{"compound": "trigonal Mo4Se5Te3", "space_group": "P3m1, no. 156", "system": "Sb on the Te site (site 2 of 3), 1 out of 9", "method": "PBE+D3(BJ)", "remark": "doubtful", "total spin magnetic moment of the cell [μB]": 0.058, "largest atomic spin magnetic moment [μB]": 0.007}
{"compound": "orthorhombic PbSiGe6", "space_group": "Amm2, no. 38", "method": "DFT (r2SCAN)", "enthalpy of formation [eV atom⁻¹]": 0.14}
{"compound": "trigonal GaAl5N4AsP", "space_group": "P3, no. 143", "method": "DFT (PBEsol)", "crystal density [g cm⁻³]": 3.700, "avg. NN distance rNN [Å]": 1.980, "lattice constant a [Å]": 5.880, "cell parameter along the c axis [Å]": 5.494, "average bond length from As to its 4 closest atoms [Å]": 2.353, "average bond length from P to its 4 closest atoms [Å]": 2.275}
{"compound": "HfNbTi2O8", "space_group": "Cmm2", "method": "DFT (PBE)", "density of states within about 0.4 eV of the Fermi energy [states/eV per atom]": 0.332, "spin polarization near the Fermi level [%]": 48.86, "largest atomic spin magnetic moment [μB]": 0.338}
{"compound": "rhombohedral AlInY2O6", "space_group": "R3, no. 146", "method": "DFT (PBEsol)", "volume per atom [Å³ per atom]": 11.9}
{"compound": "BeSnAs2", "space_group": "R3m", "system": "(11-20) surface, 3.9 Å film", "method": "DFT-LDA", "specific surface energy [J/m^2]": 0.68}
{"compound": "α-stannous oxide", "space_group": "P4/nmm, no. 129", "system": "freestanding sheet, 4 ML", "method": "DFT-LDA", "cleavage energy [J/m^2]": 0.57}
{"compound": "monoclinic ZrSSe", "space_group": "C2/m, no. 12", "system": "freestanding sheet, layer count 1", "method": "r2SCAN+D3(BJ)", "theoretical bandgap energy [eV]": 0.92, "lab value": "ZrSSe (P-3m1): band gap = 1.46 eV (single crystal, n-type, approximate)"}
{"compound": "rhombohedral HgGeSb2", "space_group": "R3m, no. 160", "method": "DFT-LDA", "density of states within about 0.2 eV of the Fermi energy [states/eV per atom]": 0.314, "⟨vF⟩ [10⁵ m/s]": 5.003}
{"compound": "rhombohedral AlInAsSb", "space_group": "R3m, no. 160", "system": "(11-20) surface plane, 4.4 Å slab", "method": "hybrid DFT (HSE06)", "VBM depth below vacuum [eV]": 5.58}
{"compound": "trigonal ZnCdS2", "space_group": "P3m1, no. 156", "system": "(11-20) surface plane, 5.9 Å slab", "method": "HSE06+D3(BJ)", "conduction band minimum below the vacuum level [eV]": 3.34}
{"compound": "monoclinic TiNi", "system": "Ag on the Ni site, doped with 8.33% silver and biaxially strained by -1.5% in the (010) plane", "method": "DFT (r2SCAN)", "density of states within about 0.4 eV of the Fermi energy [states/eV per atom]": 0.780}
{"compound": "LiBaH3", "space_group": "Pm-3m", "system": "neutral Li vacancy, 40-atom cell, from the pure elements", "method": "DFT (PBE)", "formation energy E_f [eV]": 3.25}
{"compound": "monoclinic Sn2SSe3", "space_group": "P21/m, no. 11", "system": "freestanding sheet, 2 ML", "method": "PET-OMAD-S+D3(BJ) (machine-learned potential)", "cleavage energy [J/m^2]": 0.62}
{"compound": "monoclinic gallia", "system": "(100) surface plane, 11.9 Å slab", "method": "revPBE", "remark": "doubtful: it includes the strain energy of another functional's geometry", "specific surface energy [J/m^2]": 0.36}
{"compound": "cubic caesium cadmium bromide", "method": "DFT (r2SCAN)", "volume per atom [Å³ per atom]": 34.1, "lab value": "volume = 30.28 Å³/atom (diffraction)"}